Calculated properties

hexagonal gallium nitride, vanadium-for-Ga substitution, 1 out of 24 by r²SCAN+D3(BJ)-ATM => substitution energy 0.09 eV
BaZnBiSb (C2/m), neutral C interstitial, 32-atom cell by HSE06 => density of states within about 0.4 eV of the Fermi energy 0.175 states/eV per atom
La$_2$Ni$_4$GeP$_3$ (Cmm2, #35), Sb-for-P substitution (site 3 of 3), 1 out of 9 by LDA => density of states within about 0.4 eV of the Fermi energy 0.485 states/eV per atom
Ag$_2$AlBO$_4$ (I$\bar{4}$, #82), Pb-for-Al substitution, 1 out of 4 by r²SCAN => total magnetic moment per cell 0.926 μB, highest spin magnetic moment among all atomic sites 0.118 μB
Hf$_2$S$_3$Se, P-for-Se substitution in a sheet, 1 out of 6 by r²SCAN => vacuum work function 6.55 eV
ScTaCr4 (F-43m), Mo substituting for Ta, 25% Mo by PBEsol => density of states within about 0.4 eV of the Fermi energy 0.639 states/eV per atom
BaPb$_4$Te$_4$S (Immm, #71) by HSE06 => calculated electronic band gap 1.41 eV
(001)-oriented BaNCOI surface (Pnma, #62), 17.7-Å-thick slab by HSE06 => ionization potential 6.37 eV
Sc$_4$GaAl$_2$N$_7$ (Cm, #8), Ti-for-Sc substitution (site 3 of 4), 1 out of 12 by HSE06 (remark: doubtful: it includes the strain energy of another functional's geometry) => substitution energy 0.86 eV
iron tetraboride (FeB$_4$) (P6$_3$/mmc, #194), Al-for-B substitution (7-fold site), 1 out of 32 by PBEsol+DMFT => maximum long-time d-shell magnetic moment in the paramagnetic phase 0.682 μB, maximum instantaneous local moment of a d shell 1.812 μB
Heusler VRu$_2$Ga, Mn-for-Ru substitution, 1 out of 16 by TM => density of states within about 0.4 eV of the Fermi energy 0.303 states/eV per atom
Ta$_3$WO$_6$ (R3, #146), vanadium-for-Ta substitution (site 3 of 3), 1 out of 12 by r²SCAN => near-E$_F$ spin polarization 3.74 %
(110)-oriented ZrRhAs surface (F$\bar{4}$3m, #216), 8.5-Å-thick slab by HSE06 => calculated electronic band gap 0.59 eV
HfZrN$_2$ (P$\bar{6}$m2, #187), Ta-for-Zr substitution, 1 out of 9 by HSE06 => substitution energy 1.43 eV
Mg$_2$Cd$_3$SSe$_4$ (Cm, #8), neutral Mg vacancy defect (next to 3 S and 1 Se), relative to the pure elements, supercell of 30 atoms by MACE-MPA-0 (machine-learned potential) => E$_{form}$ 3.87 eV
(010)-oriented Rb$_5$H$_3$Cl$_2$ surface (C2/m, #12), 4.3-Å-thick slab by HSE06 => slab thickness between the outermost nuclei 3.010 angstrom, shortest nearest-neighbor distance 2.726 angstrom
Y$_2$Sc$_3$InN$_6$ (C2, #5), neutral Sc vacancy defect (site 2 of 3), 36-atom simulation cell by PBEsol+SOC (remark: doubtful: the moment doesn't fit the electron count, so bands are partly filled on this k-mesh) => total magnetic moment per cell 2.171 μB, highest spin magnetic moment among all atomic sites 0.242 μB, largest orbital moment magnitude on any atom 0.002 μB
ZrTi$_3$V$_8$N$_4$ (I4mm, #107) by r²SCAN => cell volume per atom 12.1 Å³/atom
Si$_2$GeO$_6$ (C2, #5) by r²SCAN => calculated density 3.204 g/cc, average nearest-neighbour interatomic distance 1.631 angstrom, a 8.649 angstrom, unit-cell edge length b 4.903 angstrom, c 5.495 angstrom, conventional-cell β 90.57 degrees
Zr$_3$Pt$_2$NiAl$_3$ (P$\bar{6}$2m, #189) by PBEsol => enthalpy of formation -0.93 eV atom⁻¹
Ga$_5$AlP$_3$Sb$_3$ (Pmm2, #25), neutral P vacancy defect (site 3 of 3), 24-atom simulation cell by HSE06 => calculated HOMO-LUMO gap 0.000 eV
wurtzite GaAs (P63mc), Cl substituting for As, 1 in 24 by PBEsol (remark: doubtful) => substitution energy 1.28 eV
Pt2B (Fddd), neutral Pt interstitial, 24-atom cell by HSE06 => density of states within about 0.4 eV of the Fermi energy 0.279 states/eV per atom
PbCd2STe2 (P3m1), neutral Pb vacancy, 24-atom cell, from the pure elements by LDA (remark: doubtful: it includes the strain energy of another functional's geometry) => E$_{form}$ 2.28 eV
(110)-oriented CrMnAl$_2$ surface (P4mm, #99), 8.2-Å-thick slab by HSE06 => calculated electronic band gap 0.00 eV
(11$\bar{2}$0)-oriented Ba$_2$SrCa surface (R3m, #160), 8.3-Å-thick slab by r²SCAN (remark: doubtful: the cells may differ in a second way, such as a distortion that only some of them made, so their differences needn't come from the stated change) => surface energy 0.36 J m⁻²
GaAl3As2Sb2 (Pm) by r²SCAN => isotropic aggregate V$_S$ 2.981 km/s, Debye temperature (elastic) 333.0 K
Hf$_6$VBi$_2$ (P31m, #157), Cd-for-Bi substitution, 1 out of 6 by HSE06 => density of states within about 0.4 eV of the Fermi energy 0.573 states/eV per atom
Sc$_2$ZrS$_3$ (P6$_3$/mmc, #194), Ti-for-Zr substitution, 1 out of 6 by HSE06 (remark: doubtful: the cells may differ in a second way, such as a distortion that only some of them made, so their differences needn't come from the stated change) => density of states within about 0.4 eV of the Fermi energy 0.293 states/eV per atom
SnSSe (P6$_3$mc, #186), In-for-Sn substitution, 1 out of 8 by MGGAC (remark: doubtful: the cells may be in different spin or electronic states, so their differences needn't come from the stated change) => calculated widest gap in the density of states around E$_F$ 1.466 eV [experiment: SnSSe (alloy, P-3m1): band gap = 1.59 eV (nanostructure, diffuse reflectance)]
CoBaTe2O8 (C2/m), (100) facet, 12.7 Å thin film by HISS => highest spin magnetic moment among all atomic sites 2.671 μB
HfTi2Te4Se2 (C2/c) by MS-B86bl => density of states within about 0.4 eV of the Fermi energy 0.391 states/eV per atom